According to DFT-r2SCAN, PtCdSb3 (space group I4mm) (remark: doubtful: it includes the strain energy of another functional's geometry) has a formation energy of 0.10 eV atom⁻¹.
According to DFT-PBEsol, Ti7IrSi8 (space group Pm) has a formation energy of -0.78 eV atom⁻¹.
According to PBE+U, CaNiVO4 (space group Pmmn) has a formation energy of -2.41 eV atom⁻¹.
At the DFT-r2SCAN level, TaSnS4 (space group P-3m1) (remark: doubtful: it includes the strain energy of another functional's geometry) shows a formation energy of -0.78 eV atom⁻¹.
According to optB86b-vdW, Mo2Se3Te (space group P-3m1) has a formation energy of -0.56 eV atom⁻¹.
At the TPSS level, FeSi-type AuBe shows a formation energy of -0.14 eV atom⁻¹.
At the DFT-PBE level, Zn7SnS4Se4 (space group Cmmm) (remark: doubtful: it includes the strain energy of another functional's geometry) shows a formation energy of -0.40 eV atom⁻¹.
At the DFT-PBE level, L10 titanium aluminide shows a formation energy of -0.41 eV atom⁻¹. Measurements on it find a formation enthalpy of -72.7 kJ/mol.
According to DFT (LDA), Zn6S3SeTe2 (space group P3m1) has a formation energy of -0.63 eV atom⁻¹.
At the DFT (LDA) level, CaSrNb2O6 (space group P4/mmm) (remark: doubtful: it includes the strain energy of another functional's geometry) shows a formation energy of -3.20 eV atom⁻¹.
At the DFT-PBEsol level, BaCdPF (space group P4/nmm) shows a formation energy of -1.97 eV atom⁻¹.
According to MACE-MPA-0 (machine-learned potential), HfZr2TiO8 (space group C222) has a formation energy of -3.47 eV atom⁻¹.
According to DFT (LDA), NbPt2Se6 (space group C2/m) (remark: doubtful: it includes the strain energy of another functional's geometry) has a formation energy of -0.43 eV atom⁻¹.
At the DFT-PBEsol level, InFeO3 (space group R-3c) shows a formation energy of -1.35 eV atom⁻¹.
At the SevenNet-l3i5 (machine-learned potential) level, AlInO3 (space group R3c) shows a formation energy of -2.23 eV atom⁻¹.
At the DFT-r2SCAN level, La2YAlO6 (space group C2/m) shows a formation energy of -3.68 eV atom⁻¹.
At the r²SCAN+D3(BJ) level, InTe (indium monotelluride) (space group P-6m2) (remark: doubtful: it includes the strain energy of another functional's geometry) shows a formation energy of -0.45 eV atom⁻¹. In the lab, InTe (I4/mcm) shows a formation enthalpy of -17.2 kcal/mol (298 K).
According to rSCAN, WNi2 (space group I4/mmm) (remark: doubtful: it includes the strain energy of another functional's geometry) has a formation energy of 0.04 eV atom⁻¹.
At the PET-MAD-S 1.6 (machine-learned potential) level, Zr4SSeTe6 (space group Pm) (remark: doubtful: it includes the strain energy of another functional's geometry) shows a formation energy of -1.09 eV atom⁻¹.
At the MACE-MPA-0 (machine-learned potential) level, YAlN2 (space group P3m1) shows a formation energy of -1.25 eV atom⁻¹.
According to DFT-PBE, Li2TaVS6 (space group R3) has a formation energy of -0.90 eV atom⁻¹.
According to DFT-PBEsol, Sn2PbSeTe2 (space group P21/m) (remark: doubtful: it includes the strain energy of another functional's geometry) has a formation energy of -0.34 eV atom⁻¹.
At the PBE+D3(BJ) level, Ga2TeSe (space group P3m1) shows a formation energy of -0.41 eV atom⁻¹.
According to MACE-MPA-0 (machine-learned potential), K3RbSeTe4 (space group R3m) has a formation energy of -0.58 eV atom⁻¹.
At the PET-MAD-S 1.6 (machine-learned potential) level, TiTaAl6 (space group Cmmm) shows a formation energy of -0.41 eV atom⁻¹.
At the DFT-PBE level, Na2TaSbO6 (space group R-3) shows a formation energy of -2.12 eV atom⁻¹.
At the DFT (LDA) level, HfWN2 (space group P-6m2) (remark: doubtful: it includes the strain energy of another functional's geometry) shows a formation energy of -1.23 eV atom⁻¹.
At the MACE-MPA-0 (machine-learned potential) level, Hf2BO (space group R-3m) shows a formation energy of -1.69 eV atom⁻¹.
According to DFT-PBEsol, In2AlGaSb3As (space group Amm2) has a formation energy of -0.12 eV atom⁻¹.
According to DFT-r2SCAN, TaNbSi2 (space group R-3m) has a formation energy of -0.14 eV atom⁻¹.
According to PET-OMat-S (machine-learned potential), NbW2Ge3Si3 (space group I4mm) has a formation energy of -0.18 eV atom⁻¹.
According to DFT-PBEsol, AlGaO3 (space group R32) has a formation energy of -2.54 eV atom⁻¹.